tetragonal In4AuRh (P4/mmm); DFT (PBEsol); bulk modulus 92 GPa
orthorhombic Al2Pt2Co2TiTa (Pmm2), SL with (m, n) = (1, 1); MACE-MPA-0 (machine-learned potential); bulk modulus 203 GPa
orthorhombic PtNiMo2 (Pmm2), SL with (m, n) = (1, 1); DFT (PBEsol); bulk modulus 284 GPa
triclinic GaInK2S4 (P1), SL with (m, n) = (2, 2); PET-OMat-S (machine-learned potential); bulk modulus 10 GPa
cubic Mg2Si (Fm-3m); r2SCAN meta-GGA; bulk modulus 58 GPa; vs measured: bulk modulus = 55 GPa
tetragonal SnInRu (P4/mbm), SL with (m, n) = (1, 1); MACE-MPA-0 (machine-learned potential); bulk modulus 94 GPa
Ti2HfTaC2N2 (C2/m), 2 + 2 superlattice; PET-OMAD-S (machine-learned potential); bulk modulus 263 GPa
LaCoInGaBi (Pmmm), 1 + 1 superlattice; HSEsol; bulk modulus 78 GPa
cubic Ni3CoS4 (P-43m); PET-OMat-S (machine-learned potential); bulk modulus 42 GPa
cubic CuCo4W (F-43m); PET-OMat-S (machine-learned potential); bulk modulus 211 GPa
HfTiCr4 (F-43m), 1 + 1 superlattice; r2SCAN meta-GGA; bulk modulus 207 GPa
hexagonal BaCsSb (P6_3/mmc); DFT (PBEsol); bulk modulus 23 GPa